{"formula": "Mg3In3SiGe", "sg": "P1", "case": "2 + 2 superlattice", "xc": "RPBE", "cell volume per atom [Å³ per atom]": 24.7}
{"formula": "PdNiGeSi", "sg": "Pmm2", "xc": "r2SCAN", "cell volume per atom [Å³ per atom]": 13.6}
{"formula": "rutile VO2", "sg": "P42/mnm", "xc": "PET-OMat-S (machine-learned potential)", "remark": "doubtful: it relaxed to a cell whose proportions differ from the given one's by over 8%", "cell volume per atom [Å³ per atom]": 10.3, "measured": "volume 9.77 Å³/atom (diffraction)"}
{"formula": "InSn", "sg": "P3m1", "case": "4:4 superlattice", "xc": "r2SCAN", "cell volume per atom [Å³ per atom]": 26.9}
{"formula": "TaVCN", "sg": "Pmn21", "case": "1:1 superlattice", "xc": "PET-OMat-S (machine-learned potential)", "cell volume per atom [Å³ per atom]": 10.1}
{"formula": "ferroelectric lithium tantalate", "sg": "R3c", "xc": "PET-MAD-S 1.6 (machine-learned potential)", "cell volume per atom [Å³ per atom]": 10.5, "measured": "volume 10.57 Å³/atom (293 K, diffraction)"}
{"formula": "L10 PtFe", "xc": "SevenNet-0 (machine-learned potential)", "cell volume per atom [Å³ per atom]": 14.1, "measured": "volume 13.80 Å³/atom (diffraction)"}
{"formula": "zinc oxide", "sg": "P4/nmm", "xc": "LDA", "remark": "doubtful: it relaxed to a cell whose proportions differ from the given one's by over 8%", "cell volume per atom [Å³ per atom]": 10.4, "measured": "ZnO (P63mc): volume 11.90 Å³/atom (293 K, diffraction)"}
{"formula": "CdZnSeS", "sg": "P-4m2", "case": "2 + 2 superlattice", "xc": "PBEsol", "cell volume per atom [Å³ per atom]": 23.8}
{"formula": "ordered Hf0.5Zr0.5S2", "sg": "P-3m1", "case": "3:3 superlattice", "xc": "PET-OMat-S+D3(BJ) (machine-learned potential)", "cell volume per atom [Å³ per atom]": 21.7}
{"formula": "chalcopyrite CdGeAs2", "sg": "I-42d", "xc": "PBE+D3(BJ)", "cell volume per atom [Å³ per atom]": 25.5}
{"formula": "ordered Hf0.5Zr0.5O2", "sg": "I-4m2", "case": "1:1 superlattice", "xc": "PBEsol", "cell volume per atom [Å³ per atom]": 14.0}
{"formula": "CsLaHfZrO6", "sg": "Cm", "case": "1:1 superlattice", "xc": "MACE-MPA-0+D3(BJ) (machine-learned potential)", "cell volume per atom [Å³ per atom]": 14.6}
{"formula": "alpha-Ti", "sg": "P63/mmc", "xc": "revPBE", "cell volume per atom [Å³ per atom]": 17.7, "measured": "volume 17.66 Å³/atom (diffraction)"}
{"formula": "Co2NiPtGe2Si2", "sg": "Pmm2", "case": "1:1 superlattice", "xc": "SCAN", "cell volume per atom [Å³ per atom]": 12.6}
{"formula": "Sr2MnWO6", "sg": "Fm-3m", "xc": "PET-OMat-S+D3(BJ) (machine-learned potential)", "cell volume per atom [Å³ per atom]": 13.3, "measured": "Sr2MnWO6 (P21/c): volume 12.92 Å³/atom (diffraction)"}